Compound	Symmetry	experiment	Theory	Result
tetragonal Ni2MgLa2	P4/mbm	-	r2SCAN meta-GGA	Eliashberg coupling constant λ 0.64; percentage of the electron-phonon coupling constant λ from the three lowest branches 18 %; superconducting critical temperature T_c 2.0 K; superconducting Tc from anisotropic theory 2.0 K; superconducting transition temperature from the McMillan formula 2.2 K; superconducting transition temperature from the Allen–Dynes formula 2.2 K
MgPd5P	P4/mmm	-	r2SCAN meta-GGA	Eliashberg coupling constant λ 0.18; percentage of the electron-phonon coupling constant λ from the three lowest branches 32 %; superconducting critical temperature T_c 0.00 K; superconducting Tc from anisotropic theory 0.00 K; electronic specific heat coefficient γ including electron-phonon enhancement 4.9 mJ/(K² mol of formula units); electronic density of states N(E_F) for both spin directions 0.25 per eV per atom
LuNi2Al3	P6/mmm	-	r2SCAN meta-GGA	Eliashberg coupling constant λ 0.24; percentage of the electron-phonon coupling constant λ from the three lowest branches 17 %; superconducting critical temperature T_c 0.00 K; superconducting Tc from anisotropic theory 0.00 K; electronic specific heat coefficient γ including electron-phonon enhancement 6.6 mJ/(K² mol of formula units); electronic density of states N(E_F) for both spin directions 0.38 per eV per atom
ThNi2B2C	I4/mmm	superconducting temperature 8 K	r2SCAN meta-GGA	Eliashberg coupling constant λ 0.78; percentage of the electron-phonon coupling constant λ from the three lowest branches 36 %; superconducting critical temperature T_c 7.4 K; superconducting Tc from anisotropic theory 11 K; superconducting transition temperature from the McMillan formula 8.5 K; superconducting transition temperature from the Allen–Dynes formula 8.9 K
hexagonal AlPdY	-	-	r2SCAN meta-GGA	Eliashberg coupling constant λ 0.51; percentage of the electron-phonon coupling constant λ from the three lowest branches 26 %; superconducting critical temperature T_c 1.0 K; superconducting Tc from anisotropic theory 1.2 K; superconducting transition temperature from the McMillan formula 1.2 K; superconducting transition temperature from the Allen–Dynes formula 1.2 K
hexagonal Zn3Pt2NiY3	P-62m	-	PBEsol + SOC	Eliashberg coupling constant λ 0.55; percentage of the electron-phonon coupling constant λ from the three lowest branches 21 %; superconducting critical temperature T_c 1.5 K; superconducting Tc from anisotropic theory 1.6 K; superconducting transition temperature from the McMillan formula 1.7 K; superconducting transition temperature from the Allen–Dynes formula 1.7 K
tetragonal Pd3Co4	I4/mmm	-	DFT (PBEsol)	spin-resolved e-ph coupling parameter λ (minority spin) 0.86; transport EPC parameter in the minority spin channel 0.85
h-RuScSi	-	RuScSi (Pnma): superconducting temperature 2.35 K (with a transition spread from 2.0 to 2.9 K, from the heat capacity's jump, on a polycrystal)	r2SCAN meta-GGA	Eliashberg coupling constant λ 0.35; percentage of the electron-phonon coupling constant λ from the three lowest branches 14 %; superconducting critical temperature T_c 0.14 K; superconducting Tc from anisotropic theory 0.16 K; superconducting transition temperature from the McMillan formula 0.16 K; superconducting transition temperature from the Allen–Dynes formula 0.16 K